Computed values

AuBNCl [P3m1, no. 156] by rev-vdW-DF2 => lattice constant a 3.169 Å, lattice constant c 6.764 Å, density 7.262 g/cm³, mean distance to the nearest neighbour 1.756 Å
Ge2SiN4 [Cc, no. 9], under +1.12% shear between [010] and [001] by r2SCAN meta-GGA => energy relative to the unstrained cell 0.479 meV/atom, shear stress 1.218 GPa
In5AlSb6 [Cm, no. 8] by SevenNet-0 (machine-learned potential) => elastic Debye temperature 159.5 K
Sn4SSe2Te [Pm, no. 6], at the lattice parameters of Ge4SSe2Te by rev-vdW-DF2 (remark: doubtful) => density of states within about 0.2 eV of the Fermi level 0.063 states/eV per atom
Mg2SnSiN4 [C2, no. 5], under 8 GPa pressure by HSE06@PBE => theoretical smallest direct gap 3.835 eV
zircon-type CeVO4 by revPBE => net magnetic moment 0.17 μB/atom
AlYSc2O6 [R32, no. 155] by SevenNet-l3i5+D3(BJ) (machine-learned potential) (remark: without LO-TO splitting) => highest zone-center phonon frequency 697 cm-1
C15 ScAl2 [Fd-3m] by DFT (PBEsol) => density 3.078 g/cm³, mean distance to the nearest neighbour 2.815 Å, lattice constant a 7.530 Å, mean distance from the Sc site to its 16 nearest neighbours 3.156 Å; vs lab value: density 3.017 g/cm³ (X-ray density), a = 7.58 Å (powder XRD)
Co2ZnO3 [C2/m], no spin by DFT (PBEsol) (remark: doubtful: it includes the strain energy of another functional's geometry) => energy relative to the ferromagnetic start 353.4 meV per Co atom
Al2AsSb [P-4m2] by vdW-DF-cx => formation energy -0.30 eV/atom
CoNi3GeSi3 [Pm, no. 6] by MACE-MPA-0 (machine-learned potential) => formation energy -0.46 eV/atom
L12 ScPt3 [Pm-3m], on the lattice of TiPt3 by DFT (PBE) => density of states within about 0.2 eV of the Fermi level 0.668 states/eV per atom, mean Fermi velocity 3.945 10⁵ m/s